Computed values

Within DFT (PBEsol), a neutral N-site vacancy (V_N) (site 2 of 2) in β-silicon nitride (28-atom cell, N-rich) is found to have an E_f of 5.55 eV. A neutral Pb-site vacancy (V_Pb) in rhombohedral PbSiGe2 (R3m) (28-atom cell) was studied in DFT (PBE), where its density of states within about 0.4 eV of the Fermi energy equals 0.293 states/eV per atom. Within DFT (PBE), the (100) face of monoclinic Ta5Nb intermetallic (P2/m) (11.3 Å film) (remark: doubtful: it includes the strain energy of another functional's geometry) is found to have a surface formation energy of 2.89 J m-2. orthorhombic InGaAl2As2Sb2 (Fmm2) was studied in DFT (PBEsol), where its GH equals 30.70 GPa, its aggregate Young's modulus Y (VRH) equals 78.20 GPa, its largest normal-mode wavenumber at the simulation cell's Brillouin-zone center equals 331.6 cm-1 and its formation energy referenced to the Pmm2 phases of GaAlAsSb and InAlAsSb equals -1.303 meV atom⁻¹. The (110) face of monoclinic AgCu2Al3 intermetallic (P2/m) (4.8 Å film) was studied in DFT (r2SCAN), where its surface formation energy equals 0.81 J m-2. Within DFT (r2SCAN), the (11-20) surface of CdBe4S3Se2 (R3m) (3.6 Å film) is found to have a nearest-neighbor distance averaged over all atoms of 2.078 Å, a geometric slab thickness excluding atomic radii of 2.711 Å and a smallest interatomic separation of 1.998 Å. orthorhombic cadmium aluminum chromium sulfide (CdAlCrS4) (Imma) was studied in DFT (PBE), where its bulk modulus B equals 81 GPa. monoclinic Lu2GeSiO7 (Cm) was studied in DFT (PBE), where its crystal density equals 6.422 g cm⁻³, its nearest-neighbor distance averaged over all atoms equals 1.783 Å, its lattice parameter along the a axis equals 6.820 Å, its lattice parameter b equals 8.962 Å, its c lattice constant equals 4.876 Å and its lattice parameter β (conventional cell) equals 102.5 deg. An ultrathin sheet of rhombohedral tantalum molybdenum oxide (Ta2Mo2O11) (R-3m) (2 layers) was studied in HSE06@PBE, where its computed minimum direct band gap equals 4.411 eV. Within DFT (LDA), N substituting for O in CuO (P42/mmc) (25% N) is found to have a density of states within about 0.4 eV of the Fermi energy of 0.446 states/eV per atom. rhombohedral K2O6BrCl (R3m) was studied in PBEsol+D3(BJ), where its direction-averaged optical dielectric constant equals 2.657, its static refractive index n(0) averaged over directions equals 1.630 and its birefringence Δn (ne − no) equals -0.133. Within DFT (LDA), the (110) face of cubic InBi (indium bismuthide) (F-43m) (7.1 Å film) is found to have a WF of 4.47 eV. Within DFT (r2SCAN), the (110) face of cubic AlN (aluminum nitride) (F-43m) (9.3 Å film) is found to have a surface formation energy of 2.54 J m-2. Within DFT (LDA), the (11-20) face of trigonal calcium beryllium arsenide (CaBe2As2) (P-3m1) (11.4 Å film) is found to have a computed band-gap energy of 0.98 eV. monoclinic Ga2AlInAsSb3 (Cm) was studied in vdW-DF-cx, where its formation energy referenced to the Cm phases of Ga2Al2AsSb3 and Ga2In2AsSb3 equals 13.33 meV atom⁻¹. Within DFT (PBE), a (111)-oriented slab of PdAl2 intermetallic (about 14 Å thick, with Sc for the outermost Al) (remark: doubtful) is found to have a density of states within about 0.2 eV of the Fermi energy of 0.717 states/eV per atom. Pb replacing In (Pb_In) in tetragonal Al3In intermetallic (I4/mmm) (1 in 9) was studied in DFT (PBEsol) (remark: doubtful), where its density of states within about 0.4 eV of the Fermi energy equals 0.391 states/eV per atom. Within DFT (r2SCAN), diamond cubic silicon (Fd-3m) is found to have a volume of 20.1 Å3/atom. Experiment gives Si (Fd-3m) a volume of 20.02 Å³/atom (298 K, diffraction). A neutral single vacancy (V_Re) (site 2 of 2) in hexagonal Re (rhenium) (P63/mmc) (36-atom cell) was studied in DFT (LDA), where its density of states within about 0.4 eV of the Fermi energy equals 0.808 states/eV per atom. Within DFT (r2SCAN), B1 lead sulfide is found to have a computed band-gap energy of 0.71 eV. Experiment gives it a band gap of 0.4 eV (bulk). Within SevenNet-0+D3(BJ) (machine-learned potential), TaNb3As4O20 (Pm) is found to have a formation energy of -1.91 eV atom⁻¹. The (110) surface of RuRhAl2 (P4/mmm) (10.5 Å film) was studied in PW91, where its density of states within about 0.2 eV of the Fermi energy equals 0.581 states/eV per atom. The (11-20) surface of Ni2AuAlSb2 (R3m) (6.2 Å film) was studied in DFT (PBEsol), where its surface formation energy equals 1.07 J m-2. Within DFT (LDA), PbSb2O6-type strontium metaantimonate(10-11) (10.5 Å film) is found to have a VBM depth below vacuum of 7.18 eV. Within DFT (r2SCAN), a (001) film of RbBH4 (about 10 Å thick (on the ordered crystal's own axes), with Cl for the outermost H) is found to have a VBM depth below vacuum of 4.01 eV. Si replacing Bi (Si_Bi) in a sheet of BiTeI (bismuth telluroiodide) (under +0.75% of biaxial strain in its plane, 14.3% Si) was studied in hybrid DFT (HSE06) (remark: doubtful), where its electron affinity (EA) equals 4.79 eV. LaCuOSe (P4/nmm) was studied in MACE-MPA-0 (machine-learned potential), where its volume equals 18.4 Å3/atom. When LaCuOSe (P4/nmm) is measured, the volume is 18.19 Å³/atom (diffraction). The (11-20) face of hexagonal sodium barium nitride (NaBa3N) (P63/mmc) (8.3 Å film) was studied in r2SCAN+D3(BJ) (remark: doubtful: it includes the strain energy of another functional's geometry), where its surface formation energy equals 0.35 J m-2. A sheet of SnGeBr2I2 (P2/m) (3 layers) was studied in rVV10, where its electron affinity (EA) equals 4.45 eV. Within DFT (PBEsol), the (010) face of orthorhombic cobalt nickel boride (CoNiB) (Ima2) (9.8 Å film) is found to have a nearest-neighbor distance averaged over all atoms of 2.015 Å, a geometric slab thickness excluding atomic radii of 8.858 Å and a smallest interatomic separation of 1.906 Å. trigonal WMoSSe3 (P3m1) (under -2% of biaxial strain in the (0001) plane) was studied in PBE+D3(BJ), where its computed largest Eg near the Fermi energy equals 0.781 eV and its computed ε(lowest unoccupied) − ε(highest occupied) equals 0.781 eV. Within DFT (PBE), the (010) face of monoclinic indium gallium arsenide (InGaAs2) (Cm) (6.2 Å film) (remark: doubtful: it includes the strain energy of another functional's geometry) is found to have a surface formation energy of 0.52 J m-2.